First-principles data

[CHGNet 0.3.0+D3(BJ) (machine-learned potential)] In7Sb7S7P2Te12 [R3], far pair: E(pair) − E(isolated defects) = 0.257 eV
[PBE] BaNi2As2 [C2/m]: a-axis lattice constant = 12.36 angstrom, lattice parameter b = 4.182 angstrom, unit-cell edge length c = 4.207 angstrom, volumetric mass density = 6.551 g cm⁻³, average nearest-neighbor distance = 2.567 angstrom, angle between the a and c axes of the conventional cell = 109.4 degrees
[PBEsol] ZrWTe8 [P422]: DOS near EF (about ±0.4 eV) = 0.337 states/eV per atom
[HSE06@PBE] AgBiPCl [R3m], sheet, 1 layer: calculated minimum direct energy gap = 1.815 eV
[PET-OMat-S+D3(BJ) (machine-learned potential)] In2AlGaAs3Sb [Pm], Fe_Al, 1 in 4: energy of substitution = 1.7 eV
[PBE] (110)-oriented MnZn surface [Pm-3m], 10.4 Å film: DOS near EF (about ±0.2 eV) = 0.765 states/eV per atom, spin polarisation in the vicinity of the Fermi level = -55.78 %, largest single-site spin moment (m_max) = 3.350 μB
[PET-OMat-S (machine-learned potential)] Ge2Si4C [Cm], Mg_Si (site 1 of 8), 1 in 16: energy of substitution = 1.6 eV
[RPBE] (11-20)-oriented Sn2PbSeTe2 surface [P3m1], 6.6 Å film: E_vac − E_VBM = 4.3 eV
[PBEsol] hexagonal Na3Sb [P63/mmc], (0001) surface, 9.5 Å film: E_vac − E_VBM = 2.9 eV; vs measured: Na3Sb (P63/mmc): ionisation energy = 3.1 eV (film, effective photoemission threshold of photocathode)
[r2SCAN] Bi2Se3 [Pnma], (100) surface, 17.5 Å film (remark: doubtful: it includes the strain energy of another functional's geometry): γ_surf = 0.1 J/m²
[r2SCAN] Zn2Ge2AsP3 [C2]: harmonic mean of the directional hole effective masses = 0.210 m0, ΔE_mix vs. I-42d ZnGeAs2 and I-42d ZnGeP2 = 3.896 meV/atom
[r2SCAN] Ti4Al2CN [P-3m1], neutral V_Al, 32-atom cell, from the pure elements (remark: doubtful: it includes the strain energy of another functional's geometry): E_form = 3.2 eV
[rev-vdW-DF2] (11-20)-oriented HfNbCN surface [R3m], 9.4 Å film (remark: doubtful: it includes the strain energy of another functional's geometry): γ_surf = 3.3 J/m²
[PBEsol] (110)-oriented TiVSi4 surface [F222], 8.1 Å film: E_vac − EF = 4.2 eV
[r2SCAN+D3(BJ)] In3GaSe4 [P3m1], S_Se (site 4 of 4), 1 in 16 (remark: doubtful: it includes the strain energy of another functional's geometry): energy of substitution = -0.2 eV
[PBEsol] Ti2NbN3 [I4/mmm]: enthalpy of formation = -1.7 eV atom⁻¹
[Stillinger-Weber (force field)] HgZn7S8 [Pm]: mean atomic volume = 20 A^3/atom
[LDA] (110)-oriented chalcopyrite silver aluminium selenide surface, 6.3 Å film: γ_surf = 0.5 J/m²
[BLYP] GaBi (gallium bismuthide) [P4/nmm], (100)-oriented surface, 9.3 Å film: E_vac − EF = 3.8 eV
[PBE] Cu2WP2Cl2, neutral V_P in a sheet, 28-atom cell, from the pure elements (remark: doubtful: it includes the strain energy of another functional's geometry): E_form = 1.3 eV
[r2SCAN] body-centered cubic vanadium: DOS near EF (about ±0.4 eV) = 1.560 states/eV per atom, unscreened plasma energy averaged over polarisation directions = 8.184 eV, bulk resistivity × MFP, directional mean = 3.543 10⁻¹⁶ Ω m²; vs measured: plasma energy = 5.2 eV
[PBE+D3(BJ)] WMoSe2Te2 [P3m1], neutral Cu interstitial, 24-atom cell, from the pure elements: E_form = 1.7 eV
[PBE+D3(BJ)] ScSbSe2Te [R3m], sheet, 1 layer: calculated band gap = 0.6 eV
[rev-vdW-DF2] PbBr2 [P63mc], sheet, 1 layer: calculated minimum direct energy gap = 3.152 eV; vs measured: bulk PbBr2 (Pnma): band gap = 4.23 eV (from exciton spectrum)
[PBEsol] HfZr2N3 [P-3m1]: DOS near EF (about ±0.2 eV) = 0.301 states/eV per atom
[r2SCAN] δ-TiH2 [Fm-3m]: DOS near EF (about ±0.4 eV) = 0.452 states/eV per atom
[LDA] (100)-oriented CdZn4Se5 surface [I-4m2], 6.0 Å film: calculated minimum direct energy gap = 1.599 eV; vs measured: Cd0.2Zn0.8Se (alloy, zincblende, F-43m): band gap = 2.37 eV (film, 300 K, spectroscopic ellipsometry)
[PET-OMat-S+D3(BJ) (machine-learned potential)] BiSbTe3 [R3m], free-standing 2D crystal, 2 layers: cleavage energy = 0.4 J/m²
[PBEsol] germanium-III (remark: doubtful): static k value = 36; vs measured: Ge (cubic, Fd-3m): static permittivity = 16 (298 K)
[PBE] Zn3PbSn2P6 [P-4m2], neutral P_i, 24-atom cell, from the pure elements: E_form = 1.2 eV
[MACE-MPA-0 (machine-learned potential)] SrPd2As2 [I4/mmm], (100) surface, 8.7 Å film: γ_surf = 0.7 J/m²
[PBE] CaCu2Si2 [I4/mmm], Ge_Si, 25% Ge: a-axis lattice constant = 4.090 angstrom, unit-cell edge length c = 10.02 angstrom, average nearest-neighbor distance at the 5-coordinate dopant site = 2.481 angstrom